compound, symmetry, system, functional, remark, result, experiment
cesium difluorophosphate (210) surface, Pnma, -, r2SCAN, -, surface energy 0.1 J m-2, -
h-yttrium indium oxide, -, temperature: 300, Boltzmann equation in the hybrid HSE06, -, "average κ_L at 300 K (HSE06, BTE) 11.53 W m⁻¹ K⁻¹; phonon thermal conductivity κ_ph in the direction where it is lowest, from the Boltzmann equation with HSE06 at 300 K 11.21 W m⁻¹ K⁻¹; lattice thermal conductivity anisotropy ratio κ_max/κ_min at 300 K (BTE, HSE06) 1.09; mean ratio of phonon linewidth to phonon frequency at 300 K from the Boltzmann equation with HSE06 force constants 1.96 %; off-diagonal share of the lattice thermal conductivity at 300 K in an HSE06 BTE calculation 5.05 %", -
SrWN3, P1, -, r2SCAN, -, "lattice thermal conductivity along the a axis at 300 K from the Boltzmann transport equation with r2SCAN 9.42 W m⁻¹ K⁻¹; b-axis κ_l at T = 300 K obtained by solving the BTE with the r²SCAN functional 5.27 W m⁻¹ K⁻¹; lattice contribution to the c-axis thermal conductivity at 300 K from Boltzmann transport theory at the r2SCAN level 5.15 W m⁻¹ K⁻¹; Λ_50 at 300 K (phonon BTE, r2SCAN) 33.2 nm; Tr(κ_L)/3 of the isotopically pure material at 300 K (BTE, r2SCAN functional) 6.97 W m⁻¹ K⁻¹; four-phonon (4ph) share of scattering among the phonons responsible for heat transport at 300 K from the Peierls–Boltzmann equation in r2SCAN 7.7 %", -
Ni3RhAl4, P4/mmm, -, "r2SCAN, from the Fermi surface", -, directionally averaged Drude plasma energy 5.50 eV, -
La2PbSi2, Cmmm, -, "Ziman's formula (on r2SCAN's electron-phonon coupling, with PBEsol's spin-orbit correction)", -, "phonon-limited TCR at 300 K (r2SCAN, including any SOC correction) 0.353 % per K", -
melilite-type Ca2ZnSi2O7, -, -, r2SCAN, -, volume 13 Å³ per atom, volume = 12.80 Å³/atom (diffraction)
AlMoO3, P21/m, -, r2SCAN+U, -, mass density 4.76 g/cc; energy above the convex hull of competing phases 89 meV per atom, -
CaW2Al4 (321) surface, I4/mmm, -, r2SCAN, -, surface energy 1.9 J m-2, -
HgWN2 (0001) surface, P63/mmc, -, r2SCAN, -, surface energy 0.9 J m-2, -
NaSn3Se4, I4/mmm, -, r2SCAN+rVV10, -, plasma frequency ω_p along a 3.60 eV; unscreened plasma frequency along b 3.60 eV; plasma frequency along the c axis 2.18 eV; ω_p (maximum over directions) 3.60 eV, -
aluminum arsenite, Pnma, -, r2SCAN+rVV10, -, mass density 5.10 g/cc; energy above the convex hull of competing phases 217 meV per atom; cohesive energy (E_coh) 5.18 eV per atom, -
Cu4MnTe4, C2/m, "wavelength: 633, thickness: 10", r2SCAN, -, "lowest principal plasma energy 2.60 eV; intermediate-to-maximum principal plasma frequency ratio 0.89; R(633 nm) 30 %; plasmonic FOM (−Re ε/Im ε) at 633 nm 0.00; CIELAB lightness 63; a* (+ red, − green) 0.00", -
Ca2LaZn, I4/mmm, -, "r2SCAN+rVV10, with independent particles", -, imaginary part of the film's refractive index at 193 nm 1.68; film RI at 193 nm 1.09; thickness for OD 3 at 193 nm 67 nm, -
V3W2O12, Pbcn, -, r2SCAN+U, -, volume 16 Å³ per atom, -
NaCl-type gallium nitride, -, -, a fit to the RPA's screening (on r2SCAN's bands), -, range-separation parameter 1.50 Å⁻¹, -
Ag2MnSnS4, I-4, -, r2SCAN, -, incompressibility 57 GPa, -
TiSn3O8, Immm, -, HSE06, -, "BTE-calculated a-axis lattice thermal conductivity κ_L at T = 300 K at the HSE06 level 25.98 W m⁻¹ K⁻¹; bb component of the lattice thermal conductivity tensor at 300 K (BTE with HSE06 force constants) 19.59 W m⁻¹ K⁻¹; lattice thermal cond. κ_latt ∥ c (T = 300 K, HSE06, Boltzmann eq.) 17.27 W m⁻¹ K⁻¹; κ-weighted median phonon MFP (HSE06, BTE, 300 K) 52.3 nm; isotropic average of κ_l at 300 K in the absence of isotopic disorder (HSE06 Boltzmann transport calculation) 21.46 W m⁻¹ K⁻¹; fraction of the scattering of heat-carrying phonons arising from four-phonon (4ph) processes in an HSE06 Boltzmann transport calculation at 300 K 4.0 %", -
Y4BSe3, Cmmm, -, r2SCAN, -, "electron–phonon coupling constant times mean square phonon energy (r2SCAN, including any spin–orbit correction) 183 meV²; logarithmic average phonon frequency ω_log 20.1 meV", -
Ba2H2O, Ibam, -, HSEsol, without LO-TO splitting, top zone-centre optical mode 833 cm-1, -
Cu11Mn13O32, C2/m, -, r2SCAN+U, -, shear elastic modulus 55 GPa; Young's modulus E 148 GPa, -
CsP3O8, P-3, -, r2SCAN+rVV10, -, mass density 3.61 g/cc; energy above the convex hull of competing phases -3 meV per atom; cohesive energy (E_coh) 5.16 eV per atom, -
HgSnAs2, I-42d, -, r2SCAN+rVV10, -, mass density 6.93 g/cc; energy above the convex hull of competing phases 18 meV per atom; cohesive energy (E_coh) 2.62 eV per atom; density of states at the Fermi level 0.01 per eV per atom, -
barium hexaboride, Pm-3m, -, "r2SCAN, for the best-conducting or the mean polarisation", -, photon energy at which the interband ε_2 reaches 1 for the best-conducting or the mean polarization 1.76 eV, -
bixbyite scandium oxide (111) surface, -, -, r2SCAN, -, surface energy 1.1 J m-2, -